Simulation summary

Crystal & Space group & System & Method & Result & measured \\
\hline
SrRh3O6 & Cmcm & - & r²SCAN & formation energy -1.42 eV/atom & - \\
tetragonal PbLa2Se4 & I-42d, no. 122 & (110)-oriented surface & r²SCAN+rVV10 & surface energy 0.73 J/m2 & - \\
cubic HfV26 & Im-3m, no. 229 & - & r²SCAN & largest atomic moment 1.18 μB; magnetisation 0.00 T; size of the spin polarisation at Fermi level 0.00 %; lead of parallel spins over the best other order -36 meV per magnetic atom & - \\
monoclinic Bi3Sb2Te2 & C2/m, no. 12 & - & r²SCAN+rVV10 & calculated band gap 0.00 eV & - \\
tetragonal Zr2FeNiSb2 & I-42d, no. 122 & - & r²SCAN+rVV10 & formation energy -0.69 eV/atom & - \\
tetragonal Ni5InBi2 & I4/mmm, no. 139 & - & r²SCAN & bulk modulus 47 GPa & - \\
cubic CaCu2Sn & Fm-3m, no. 225 & (311)-oriented surface & r²SCAN & surface energy 0.77 J/m2 & - \\
tetragonal CsSc4FePtTe2 & P4/mmm, no. 123 & - & r²SCAN & bulk modulus 35 GPa & - \\
tetragonal Mo5Si & P4_2/mmc, no. 131 & NM calculation & r²SCAN & formation energy -0.14 eV/atom & - \\
CoSeO3·H2O & P21/c & - & r²SCAN+U+rVV10 & density 3.93 g/cm³; energy above competing phases 8 meV/atom & - \\
gamma′-vanadium pentoxide & - & - & r²SCAN & volume 13.8 Å³/atom & V2O5 (Pmmn): volume 12.65 Å³/atom (diffraction) \\
cubic perovskite AgMgF3 & Pm-3m, no. 221 & - & r²SCAN & net magnetic moment 0.00 μB/atom & - \\